Calculations on V5Pd in C2/m ((001)-plane biaxial strain: -2.25%, cell clamped out of plane) with HSE06 yield a theoretical band gap of 0.00 eV.

Calculations on CsRb2PO4 in I-42m with r2SCAN yield a mean electron mass of 0.46 m_e.

With PET-OMat-S+D3(BJ) (machine-learned potential), we obtain for C8H7BrO2 in P-1 (at 8 gigapascals) a volume of 7.9 Å³/atom. Experiment gives C8H7BrO2 (P-1) at ambient pressure a volume of 10.70 Å³/atom (173 K, diffraction).

With rev-vdW-DF2, we obtain for C6H2B2Br2Se4 in P-1 (cell parameters taken from C6H2B2Cl2Se4) a theoretical smallest direct gap of 2.942 eV.

With TASK, we obtain for V2MoSe8 in Cmm2 a density of states within about 0.4 eV of the Fermi level of 0.322 states/eV per atom.

Calculations on Mg2Pb2P3As in C2 with PBEsol (remark: doubtful: the gap is so narrow that the bands may be inverted) yield a hole mass (harmonic mean over directions) of 0.106 m_e.

With HSE06, we obtain for SrZnO2 in R-3m ((10-10) in-plane biaxial strain of -2%) a mean electron mass of 0.54 m_e.

Calculations on RuCo2NiAl2 in P3m1 (at 5 GPa) with PBEsol+DMFT yield a largest lasting moment of a d shell in the paramagnet of 0.341 μB, a largest instantaneous moment of a d shell of 1.431 μB and a mass enhancement of the quasiparticles of 1.607.

Calculations on TiNi3 in P21/m with r2SCAN yield a mean distance from the Ti site to its 12 nearest neighbours of 2.539 Å.

Calculations on Ca6AlGaO2 in Fm-3m with r2SCAN yield an energy of formation of -1.46 eV/atom.

With r2SCAN, we obtain for FePt2Ge in Fm-3m a density of states within about 0.2 eV of the Fermi level of 0.685 states/eV per atom, a mean Fermi velocity of 4.951 10⁵ m/s, a spin polarisation near the Fermi level of -27.63 % and a largest spin moment on one atom of 3.267 μB.

With Stillinger-Weber (force field), we obtain for Cd2Zn3S2Te3 in R3m ((0001) in-plane biaxial strain of -2%) an energy relative to the unstrained cell of 9.385 meV/atom and a mean in-plane stress, positive in tension of -3.027 GPa.

Calculations on 36H-SiC (+4.5% [0001] uniaxial strain, lateral dimensions fixed) with r2SCAN+D4 yield an energy relative to the unstrained cell of 34.96 meV/atom and a uniaxial stress, positive in tension of 23.24 GPa.

With PBEsol, we obtain for Co4Ga in I4/m (ISPIN = 1) a lattice constant a of 5.501 Å, a lattice constant c of 3.478 Å, a density of 9.640 g/cm³ and a mean distance to the nearest neighbour of 2.391 Å.

Calculations on MoFe7 in P-6m2 with r2SCAN (remark: doubtful: it relaxed to a cell whose proportions differ from the given one's by over 8%) yield a net moment of 2.17 μB/atom.

With PET-MAD-S 1.6 (machine-learned potential), we obtain for Y4Li4Se3STe4 in Pm a shear modulus (Hill average) of 16.57 GPa, a Young's modulus (Hill average) of 44.58 GPa, a Poisson's ratio (Hill average) of 0.345, a longitudinal speed of sound in a polycrystal of 3.911 km/s, a transverse speed of sound in a polycrystal of 1.900 km/s and an elastic Debye temperature of 213.8 K.

Calculations on YCuZnIn2 in I4mm (cell parameters taken from YCuZnAl2) with r2SCAN yield a density of states within about 0.2 eV of the Fermi level of 0.338 states/eV per atom.

With HSE06, we obtain for RbBaCl3 in R-3 (remark: doubtful: two programs disagree under PBEsol) a hole mass (harmonic mean over directions) of 4.832 m_e.

Calculations on CrNbN2 in Cm with vdW-DF-cx yield a net moment of 0.00 μB/atom.

Calculations on Pt5S8Se2 in P-3m1 ([1-100] axis strained uniaxially by +3%) with rev-vdW-DF2 yield a theoretical band gap of 0.00 eV.

With EAM (force field), we obtain for Pt2Pd2Co5 in C2/m a shear modulus (Hill average) of 61.24 GPa, a Young's modulus (Hill average) of 167.7 GPa, a Poisson's ratio (Hill average) of 0.369, a longitudinal speed of sound in a polycrystal of 4.765 km/s, a transverse speed of sound in a polycrystal of 2.173 km/s and an elastic Debye temperature of 312.0 K.

Calculations on TaCo2Al5 in I4/mmm (at 6 gigapascals) with r2SCAN yield a volume of 13.0 Å³/atom.

Calculations on Ti2RhAl5 in C2/m with PBEsol yield an elastic Debye temperature of 485.6 K.

With LDA, we obtain for WTiIr2O8 in Cmm2 a volume of 10.5 Å³/atom.

With TM, we obtain for MoFeIr2 in Pmmm (remark: not the ground state) an energy of formation of -0.19 eV/atom.

With r2SCAN, we obtain for Sr2LiAgP2 in Pmm2 a theoretical smallest direct gap of 0.272 eV.

Calculations on Ba2InSbO6 in P4/mmm with HSE12s yield a theoretical band gap of 1.28 eV.

With r2SCAN+D3(BJ), we obtain for Sn2N2BrI in Pmm2 a volume of 22.6 Å³/atom.

With GW (G₀W₀@HSE06), we obtain for Cs2BaSrTe2F2 in P4mm (at 6 gigapascals) a theoretical smallest direct gap of 2.579 eV.

Calculations on NiPtOCl2 in C2/c with PBEsol+DMFT yield a theoretical band gap of 1.50 eV.

With r2SCAN, we obtain for Sc2RhCoGa4 in Amm2 an energy of formation of -0.67 eV/atom.

Calculations on Zn2LaBiO6 in R-3 (+1.8% shear strain between [11-20] and [1-100]) with GW (G₀W₀@r2SCAN) yield a theoretical smallest direct gap of 3.708 eV.